DFT results

Compound	Symmetry	Theory	Bulk modulus B [GPa]	experimental value
tetragonal Cs2Ca6Au2PbSb3	I4mm, no. 107	r2SCAN+rVV10	29	-
cubic ordered InAs0.25P0.75	P-43m, no. 215	r2SCAN+rVV10	68	-
triclinic NdAg7Mn7InF48	P1, no. 1	r2SCAN+U	29	-
orthorhombic Mg4PoSe3	Pmn21, no. 31	r2SCAN+rVV10	46	-
tetragonal Na4RuIr3Ge4	P-4m2, no. 115	DFT-r2SCAN	53	-
rhombohedral Rh4Pd2Pt	R3m, no. 160	DFT-r2SCAN	249	-
rhombohedral KSc4Zr6C9F2	R-3m, no. 166	r2SCAN+rVV10	155	-
LiLaO2	P21/c	DFT-PBEsol	107	-
triclinic Cu11Au7Si2	P1, no. 1	DFT-r2SCAN	154	-
rhombohedral Pt5Hg2AlSi7	R3m, no. 160	DFT-r2SCAN	134	-
Sc12Co2IrInSi2	Immm	DFT-r2SCAN	82	-
α-Fe2O3	-	DFT-PBEsol	174	bulk modulus 219 GPa (corundum type, single crystal, 300 K, single-crystal X-ray diffraction)
Sc5Th2Zr3C3N7	Cm	DFT-r2SCAN	175	-
rhombohedral RbNi3In4	R-3m, no. 166	r2SCAN+rVV10	40	-
monoclinic Co3NiIr2	Pm, no. 6	DFT-r2SCAN	253	-
tetragonal Hg9Cd11Te4S16	P-4, no. 81	r2SCAN+rVV10	57	-